strontium calcium oxide (SrCaO2) (No. 164) was studied in rigid-ion Morse (force field), where its average volume per atom equals 15.3 Å^3/atom.
magnesium zinc selenide (MgZnSe2) (No. 160) (+1.6% biaxial strain in the (10-10) plane) was studied in PET-MAD-S 1.6+D3(BJ) (machine-learned potential), where its average volume per atom equals 24.5 Å^3/atom.
In4Al2NAs5 (P3m1) (-3% biaxial strain in the (0001) plane) was studied in N12, where its average volume per atom equals 22.7 Å^3/atom.
Within PBEsol, Pb2Ca2SbBiSe (No. 107) is found to have an average volume per atom of 32.7 Å^3/atom.
Within SevenNet-l3i5 (machine-learned potential), yttrium silicide (YSi2) (No. 191) (-2% uniaxial strain along [0001]) is found to have an average volume per atom of 19.1 Å^3/atom. Experimentally, unstrained YSi2 (P6/mmm) has a volume of 17.71 Å³/atom (diffraction).
Within r²SCAN, HfZrIr2Co2Tl2 (No. 115) is found to have an average volume per atom of 16.9 Å^3/atom.
Within PBEsol, the Cr-Mo compound Cr4Mo3 (No. 12) (+2.25% biaxial strain in the (001) plane) is found to have an average volume per atom of 13.4 Å^3/atom.
Zr3TiSe2Te6 (No. 10) was studied in r2SCAN+rVV10, where its average volume per atom equals 29.1 Å^3/atom.
Within r2SCAN+rVV10+SOC, BaAgCuBi2 (P4/nmm) is found to have an average volume per atom of 26.8 Å^3/atom.
BaSiSb2O8 (C2/m) was studied in HSE06, where its average volume per atom equals 14.8 Å^3/atom.
the Ni-Ag-Sn compound Ni3Ag3Sn2 (No. 99) (-2.4% biaxial strain in the (001) plane) was studied in r²SCAN, where its average volume per atom equals 15.6 Å^3/atom.
Within PET-OMat-S (machine-learned potential), CdZn4S2Se3 (I-4m2) is found to have an average volume per atom of 23.3 Å^3/atom.
Within HISS+SOC, the Ag-Ni-Au compound Ag2NiAu (No. 123) (at 1.5 GPa) is found to have an average volume per atom of 15.4 Å^3/atom.
Within GFN1-xTB (tight binding), Bi4SeSTe4 (No. 12) (C2/m order with 67% unlike pairs) is found to have an average volume per atom of 28.1 Å^3/atom.
CsNa2As (R3m) was studied in mBEEF, where its average volume per atom equals 37.0 Å^3/atom.
Within rVV10, Nb3VS6Se2 (No. 156) is found to have an average volume per atom of 20.3 Å^3/atom.
Within rev-vdW-DF2, BPH5Br (Cmc21) is found to have an average volume per atom of 13.9 Å^3/atom.
Within PET-MAD-S 1.6 (machine-learned potential), the Y-Ir-Pb compound Y4Ir7Pb6 (No. 229) (+1% uniaxial strain along [001]) is found to have an average volume per atom of 20.6 Å^3/atom.
Within BEEF-vdW, barium calcium magnesium antimonide (BaCaMg4Sb4) (No. 65) is found to have an average volume per atom of 30.3 Å^3/atom.
SrIn (R-3m) (started as R-3m) was studied in HSE12s, where its average volume per atom equals 37.2 Å^3/atom.
the Yb-Pd-Pt compound YbPd2Pt (No. 123) (-0.8% biaxial strain in the (001) plane) was studied in SevenNet-0 (machine-learned potential), where its average volume per atom equals 16.9 Å^3/atom.
Zr2NbCo2 (Immm) was studied in PBEsol, where its average volume per atom equals 16.4 Å^3/atom.
Within rev-vdW-DF2, SnGeSe2 (No. 31) (+0.5% uniaxial strain along [100]) is found to have an average volume per atom of 25.5 Å^3/atom.
Within MACE-MPA-0 (machine-learned potential), titanium ruthenium silicide (TiRu6Si5) (No. 65) (+0.5% uniaxial strain along [010]) is found to have an average volume per atom of 12.9 Å^3/atom.